Calculated properties

Crystal  Space group  Case  Method  Remark  Result  experimental value
monoclinic C6H8As2  P21/c, No. 14  under 2 GPa  HSE06+D3(BJ)  -  mean electron effective mass 0.43 electron masses  -
MgZn4STe4  I-4m2  -  DFT-PBEsol  -  lowest optical phonon at the zone centre (negative if imaginary) 36.72 cm⁻¹  -
CaRuCoO6  P-31m  -  PET-OMat-S (machine-learned potential)  without LO-TO splitting  highest zone-center phonon frequency 624 cm⁻¹  -
monoclinic Pd2PtAl2  C2, No. 5  -  DFT-HSE06  -  formation energy -0.88 eV per atom  -
tetragonal CsLi3S2  P-4m2, No. 115  -  SevenNet-0 (machine-learned potential)  without LO-TO splitting  highest zone-center phonon frequency 310 cm⁻¹  -
cubic K4Ta3NbO12  Im-3m, No. 229  -  DFT-HSE06  -  lattice constant a 7.972 Å; density 6.451 g/cm³; mean distance to the nearest neighbour 2.157 Å; shortest distance from O to its first shell of neighbours 1.990 Å; longest distance from O to its first shell of neighbours 1.996 Å  -
RbInBiH  P3m1  -  DFT-r2SCAN  doubtful  mean distance from the In site to its first shell of neighbours 1.829 Å  -
MgMnSe2  P-4m2  +2% biaxial strain in the (001) plane  PBEsol+DMFT  -  largest lasting moment of a d shell in the paramagnet 4.809 μB; largest instantaneous moment of a d shell 4.829 μB  -
PbTe  Cmcm  -  GFN1-xTB (tight binding)  -  elastic Debye temperature 223.1 K  PbTe (NaCl type, Fm-3m): Debye temperature 127 K (298 K, diffraction, X-ray Debye-Waller factors)
tetragonal Sr2Ca2SbBiSe  I4mm, No. 107  -  PET-MAD-S 1.6 (machine-learned potential)  -  volume 35.4 Å³ per atom  -
Cu2NiSn  P4/mmm  -  WC  -  volume 13.3 Å³ per atom  Cu2NiSn (Fm-3m): volume 13.26 Å³/atom (diffraction)
rhombohedral ZnSc2SnO6  R3, No. 146  -  DFT-HSE06  -  volume 11.7 Å³ per atom  -
orthorhombic TiNbW2Al12  Pmmm, No. 47  +0.5% [100] uniaxial strain  DFT-r2SCAN  -  longest distance from Al to its first shell of neighbours 2.865 Å; mean transverse strain -0.144 %  -
ScZr5  Cm  at 1 GPa  OFR2  doubtful: the average over energy may be far from the value at the Fermi level itself, and can even change the other way  density of states within about 0.2 eV of the Fermi level 0.742 states/eV per atom  -
monoclinic Sr2ZrNbO6  C2/m, No. 12  -  DFT-HSE06  doubtful: a missing or small moment may come from starting with too little spin, or none  formation energy -3.11 eV per atom  -
monoclinic KCN5O2  Cc, No. 9  -  DFT-HSE06  -  shortest distance from C to its first shell of neighbours 1.326 Å; longest distance from C to its first shell of neighbours 1.422 Å  -
rhombohedral Mg2ScVO6  R3, No. 146  -  DFT-HSE06  -  computed band gap 3.85 eV  -
tetragonal Hf3MnPd12  P4/mmm, No. 123  shear strain of +1.5% between the [001] and [110] directions  DFT-PBEsol  -  density of states within about 0.4 eV of the Fermi level 0.373 states/eV per atom; spin polarisation near the Fermi level 14.77 %; energy relative to the unstrained cell 1.238 meV/atom; shear stress 1.738 GPa  -
tetragonal AgCuZnGeTe4  I-4, No. 82  biaxially strained by -2% in the (001) plane  SOGGA  -  density of states within about 0.2 eV of the Fermi level 0.106 states/eV per atom; energy relative to the unstrained cell 3.984 meV/atom; mean in-plane stress, positive in tension -1.153 GPa  -
tetragonal Cs2InBr5  P4/mmm, No. 123  at the lattice parameters of Cs2InCl5  DFT (LDA)  -  computed band gap 1.36 eV  -
MnP-type molybdenum monoarsenide  -  +0.75% [010] uniaxial strain  HSEsol  -  density of states within about 0.2 eV of the Fermi level 0.339 states/eV per atom; energy relative to the unstrained cell 0.578 meV/atom; uniaxial stress, positive in tension 1.694 GPa  -
monoclinic C7H8Te  P21, No. 4  -  PBEsol+D3(BJ)  doubtful  mean electron effective mass 2.51 electron masses  -
HfPd4Sn3  R-3m  -  PBEsol+SOC  -  density of states within about 0.2 eV of the Fermi level 0.445 states/eV per atom  -
orthorhombic LaSnO2Br  Fmm2, No. 42  -  MACE-MPA-0 (machine-learned potential)  -  bulk modulus 53 GPa  -